compound	space group	case	method	cell volume per atom [Å3/atom]	measured
calcium palladium chloride CaPdCl6	R-3	-	PW91	25.3	-
zirconium niobium oxide ZrNb3O8	Pmm2	-	PBEsol	18.6	-
Cr3Si-type Mo3Al	-	-1.2% biaxial strain in the (001) plane	PET-OMAD-S (machine-learned potential)	14.6	-
PbSiC2	P3m1	-	r2SCAN	14.1	-
Pb3C2Ge	P3m1	at 3 GPa	MACE-MPA-0 (machine-learned potential)	21.7	-
niobium tungsten hafnium oxide NbWHf2O8	Cm	-	r2SCAN	13.0	-
2H-WSe2	-	+1% biaxial strain in the (0001) plane	PBE+D3(BJ)	20.2	unstrained WSe2 (P63/mmc): volume = 20.15 Å³/atom (diffraction)
BiSbS3	R3m	-	PET-MAD-S 1.6+D3(BJ) (machine-learned potential)	25.0	-
barium iron sulfide BaFe2S4	P6322	-1% uniaxial strain along [11-20]	PBEsol	24.5	-
B1 CdO	-	at 3 GPa	PET-OMat-S (machine-learned potential)	13.4	CdO (Fm-3m) at ambient pressure: volume = 12.95 Å³/atom (diffraction)
Be-Pt compound Be12Pt	I4/mmm	-	PBE	8.4	-
CaCoOS	Pmmm	-	PBE	16.7	-
Cs2Se	Fdd2	-	PBEsol	46.0	-
lead zirconium tin oxide Pb2ZrSnO6	P4mm	-	PBEsol	14.0	-
CoAl	Imma	-	MEAM (force field)	12.9	-
Ta3VC4	C2/m	C2/m order	PBEsol	10.5	-